Calculated properties

Within PBE, MgIn3 (Pm-3m) is found to have a cell volume per atom of 25.3 A^3/atom.

diamond cubic Si (Fd-3m) was studied in MEAM (force field), where its cell volume per atom equals 20.0 A^3/atom. As measured, it has a volume of 20.02 Å³/atom (diffraction).

BiSb (P2/m) was studied in PBEsol, where its cell volume per atom equals 32.5 A^3/atom.

In3Al2GaP3As3 (Cm) was studied in PBEsol, where its cell volume per atom equals 24.0 A^3/atom.

ordered CdS0.5Te0.5 (P-4m2) was studied in PBEsol, where its cell volume per atom equals 29.2 A^3/atom.

TaNb3CN3 (P4mm) was studied in LDA, where its cell volume per atom equals 10.5 A^3/atom.

LiAlO2 (P41212) was studied in MACE-MPA-0 (machine-learned potential), where its cell volume per atom equals 10.9 A^3/atom. Experimentally, it has a volume of 10.52 Å³/atom (diffraction).

Within PBE+D3(BJ), ordered W0.75Mo0.25S1.5Se0.5 (Cm) is found to have a cell volume per atom of 17.9 A^3/atom.

Within GFN1-xTB (tight binding), Ge7SnSi2 (Imm2) is found to have a cell volume per atom of 24.5 A^3/atom.

Within MACE-MPA-0 (machine-learned potential), ZrGe2O6 (C222) is found to have a cell volume per atom of 19.9 A^3/atom.

Within MACE-MPA-0 (machine-learned potential), Mo2CoS4 (C2/m) is found to have a cell volume per atom of 15.3 A^3/atom. Measurements on it find a volume of 15.82 Å³/atom (diffraction).

Ca2Cl3Br (P-6m2) was studied in PET-OMAD-S (machine-learned potential), where its cell volume per atom equals 34.2 A^3/atom.

Within r²SCAN, Cu3Al4 (C2/m) is found to have a cell volume per atom of 13.7 A^3/atom.

Al4GeO8 (C2/m) was studied in rigid-ion Morse (force field), where its cell volume per atom equals 9.6 A^3/atom.

Ga3PAs2 (Imm2) was studied in MACE-MPA-0 (machine-learned potential), where its cell volume per atom equals 22.6 A^3/atom.

gamma′-TaCo3 was studied in PET-OMat-S (machine-learned potential), where its cell volume per atom equals 12.0 A^3/atom. When TaCo3 (Pm-3m) is measured, the volume is 12.36 Å³/atom (diffraction).

ordered Sn0.1Ge0.1Si0.8C (P1) was studied in PBE, where its cell volume per atom equals 11.2 A^3/atom.

Na2Se3 (Cmc21) was studied in r²SCAN, where its cell volume per atom equals 24.6 A^3/atom.

ordered Hf0.5Zr0.5Cl4 (P2) was studied in MACE-MPA-0+D3(BJ) (machine-learned potential), where its cell volume per atom equals 28.1 A^3/atom.

Within MACE-MPA-0 (machine-learned potential), ordered Sc0.8Al0.1In0.1N (P-1) is found to have a cell volume per atom of 11.3 A^3/atom.

Within PBE, Cs2SnBrCl2I3 (Cm) is found to have a cell volume per atom of 43.3 A^3/atom.

ordered Ta0.25Nb0.75O2 (Cmmm) was studied in MACE-MPA-0 (machine-learned potential), where its cell volume per atom equals 12.2 A^3/atom.

Mg5Cd (C2/m) was studied in PET-OMAD-S (machine-learned potential), where its cell volume per atom equals 21.6 A^3/atom.

ordered Cd0.25Mg0.75Se0.25Te0.75 (Pmm2) was studied in PBEsol, where its cell volume per atom equals 31.8 A^3/atom.

Within PET-OMat-S (machine-learned potential), Mg2CdPI2Cl (P4/mmm) is found to have a cell volume per atom of 27.0 A^3/atom.

Within PBE, InGaAlAs3 (Imm2) is found to have a cell volume per atom of 25.5 A^3/atom.

ordered Al0.6Ga0.4As0.6Sb0.4 (R3m) was studied in PBE, where its cell volume per atom equals 26.1 A^3/atom.

Within Stillinger-Weber (force field), ordered Cd0.75Zn0.25Se0.5S0.5 (Pmm2) is found to have a cell volume per atom of 24.9 A^3/atom.

ordered In0.4Ga0.6P (Imm2) was studied in PET-OMAD-S (machine-learned potential), where its cell volume per atom equals 22.1 A^3/atom.

rock-salt SiC (Fm-3m) was studied in GFN1-xTB (tight binding), where its cell volume per atom equals 9.2 A^3/atom. Experiment gives SiC (R3m) a volume of 10.36 Å³/atom (diffraction).

C (Fd-3m) was studied in PBE, where its cell volume per atom equals 5.7 A^3/atom. When C (Fd-3m) is measured, the volume is 5.67 Å³/atom (323 K, diffraction).

Mg2Zn2Si4P5N3 (P1) was studied in SevenNet-l3i5 (machine-learned potential), where its cell volume per atom equals 16.3 A^3/atom.